We ran DFT-PBEsol on hafnium-site tantalum (Ta(Hf)) in F6 Hf1 Mn1 (R-3) (1-in-4 replacement) and found that its maximum spin magnetic moment on a single atom is 4.367 μ_B.
We ran DFT-PBEsol on silicon-site niobium (Nb(Si)) in β-trisilicon tetranitride (P63/m) (4.17% Nb doping) (remark: doubtful: differences from other cells or methods may come from unequal k-meshes, smearings or other settings) and found that its maximum spin magnetic moment on a single atom is 0.410 μ_B.
When B6 Fe3 Ni20 (Fm-3m) is calculated with DFT-HSE06, the maximum spin magnetic moment on a single atom is 3.705 μ_B.
We ran DFT-PBEsol on Ca1 Cr2 O6 (C2/m) and found that its maximum spin magnetic moment on a single atom is 0.962 μ_B.
When the (11-20) surface plane of hexagonal gadolinium sesquioxide (7.4 Å slab) is calculated with HISS, the maximum spin magnetic moment on a single atom is 6.904 μ_B.
We ran DFT-r2SCAN on N substituting for O (site 1 of 4) in MgZn3O4 (Pmc21) (12.5% N) (remark: doubtful) and found that its maximum spin magnetic moment on a single atom is 0.537 μ_B.
When the (1 1 0) surface plane of cubic double perovskite barium holmium tantalate (11.9 Å slab) is calculated with DFT-PBEsol (remark: doubtful: the run may have ended in a false, metastable or unconverged electronic or spin state), the maximum spin magnetic moment on a single atom is 3.870 μ_B.
When Ca1 Co1 F5 (C2/c) is calculated with TM (remark: not the ground state), the maximum spin magnetic moment on a single atom is 3.183 μ_B.
When the (001) surface of MnGeO3 (C2/c) (5.2 Å film) is calculated with DFT-PBEsol (remark: not the ground state; doubtful: two programs disagree under PBEsol), the maximum spin magnetic moment on a single atom is 3.976 μ_B.
We ran DFT-r2SCAN on Ba3NiO4 (R-3c) and found that its maximum spin magnetic moment on a single atom is 1.304 μ_B.
We ran r2SCAN+rVV10 on the (0 1 0) surface plane of Cr1 In2 O8 Te1 (Cmmm) (10.3 Å slab) and found that its maximum spin magnetic moment on a single atom is 1.901 μ_B.
We ran DFT-PBEsol on a neutral vacant titanium site (Va(Ti)) in a sheet of Se10 Sn2 Ti2 Zr1 (cell size N_atoms = 30) and found that its maximum spin magnetic moment on a single atom is 0.182 μ_B.
We ran r2SCAN+D3(BJ)-ATM on a neutral Zn vacancy (site 1 of 3) in CaZn3F8 (Cm) (36-atom cell) and found that its maximum spin magnetic moment on a single atom is 0.140 μ_B.
We ran BEEF-vdW on Cu3V2O8 (P21/c) (remark: not the ground state) and found that its maximum spin magnetic moment on a single atom is 0.586 μ_B.
We ran r2SCAN+rVV10 on F6 Li2 Mg1 Mn1 (R3) and found that its maximum spin magnetic moment on a single atom is 4.389 μ_B.
We ran rVV10 on an atomically thin sheet of Ca2 I6 Mn1 (P-31m) (1 ML) and found that its maximum spin magnetic moment on a single atom is 4.540 μ_B.
When a neutral vacant phosphorus site (Va(P)) (site 3 of 7) in Al3 Ga1 In3 P7 (Cm) (cell size N_atoms = 42) is calculated with r2SCAN+rVV10, the maximum spin magnetic moment on a single atom is 0.101 μ_B.
When Ru3 Si2 V1 (P4/mmm) is calculated with DFT-HSE06 (remark: doubtful), the maximum spin magnetic moment on a single atom is 1.319 μ_B.
We ran HSEsol on a sheet of HfZrVS6 (Cm) (1 layer) and found that its maximum spin magnetic moment on a single atom is 1.073 μ_B.
When Bi2 Fe4 O9 (Pbam) is calculated with SOGGA (remark: not the ground state; doubtful: the moment doesn't fit the electron count, so bands are partly filled on this k-mesh), the maximum spin magnetic moment on a single atom is 3.854 μ_B. Experimentally, it has an ordered moment of 3.73 μB (single crystal, for Fe, 15 K, single-crystal neutron diffraction).
When a neutral P vacancy (site 1 of 2) in KNaMg2P2 (P4mm) (24-atom cell) is calculated with HLE17, the maximum spin magnetic moment on a single atom is 0.024 μ_B.
We ran HSE12s on Co2 Cs1 S2 (I4/mmm) and found that its maximum spin magnetic moment on a single atom is 2.345 μ_B.
We ran v2-sregTM on the (0 0 1) surface plane of Nb1 O4 V1 (P2/c) (7.5 Å slab) and found that its maximum spin magnetic moment on a single atom is 1.765 μ_B.
When the (1 0 1) surface plane of rutile molybdenum(IV) oxide (P42/mnm) (10.4 Å slab) is calculated with DFT-r2SCAN (remark: doubtful: differences from other cells or methods may come from unequal k-meshes, smearings or other settings), the maximum spin magnetic moment on a single atom is 1.379 μ_B.